Q: What does PBE give for NiAuSi2 in Pmn21?
A: The DOS within ~0.2 eV of EF is 0.358 states/eV per atom.

Task: estimate the LDA result for L12 TaRh3 in Pm-3m.
Answer: DOS within ~0.2 eV of EF 0.518 states/eV per atom and mean magnitude of the group velocity on the Fermi surface 5.454 10⁵ m/s

When Ba2CoMoO6 (Fm-3m) is measured, the ordered moment is 2 μB (for Co, 4 K, neutron diffraction).
Q: What does MS2 give for double perovskite Ba2CoMoO6?
A: The DOS within ~0.2 eV of EF is 0.470 states/eV per atom, the electron spin polarization in an energy window around EF is -99.88 % and the largest atomic spin magnetic moment is 2.677 μB.

Q: What does PBEsol give for InSbO4 in P-4m2 (remark: doubtful)?
A: The DOS within ~0.2 eV of EF is 0.027 states/eV per atom.

In the lab, CoSi2 (Fm-3m) shows a Young's modulus of 160 GPa, a C11 of 225 GPa (single crystal, 298 K, ultrasonic) and a C12 of 138 GPa (single crystal, 298 K, ultrasonic).
Task: estimate the vdW-DF-cx result for fluorite-type CoSi2.
Answer: DOS within ~0.2 eV of EF 0.347 states/eV per atom, mean magnitude of the group velocity on the Fermi surface 7.475 10⁵ m/s, arithmetic mean of the Voigt and Reuss shear moduli 70.46 GPa, Young's modulus E in the Hill approximation 187.8 GPa, elastic stiffness c11 255.3 GPa and elastic stiffness c12 153.7 GPa

Q: What does PBE give for RhAuBi4 in I422?
A: The DOS within ~0.2 eV of EF is 0.530 states/eV per atom.

Task: estimate the PBEsol result for PdIn in P-6m2.
Answer: DOS within ~0.2 eV of EF 0.424 states/eV per atom and mean magnitude of the group velocity on the Fermi surface 7.637 10⁵ m/s

Task: estimate the PBEsol result for ordered Ta0.2Nb0.8N in P-6m2 (under biaxial strain of +1.5% in the (0001) plane).
Answer: DOS within ~0.2 eV of EF 0.115 states/eV per atom, energy difference ΔE with respect to the unstrained lattice 11.15 meV/atom and avg. in-plane stress (+ = tension) 11.08 GPa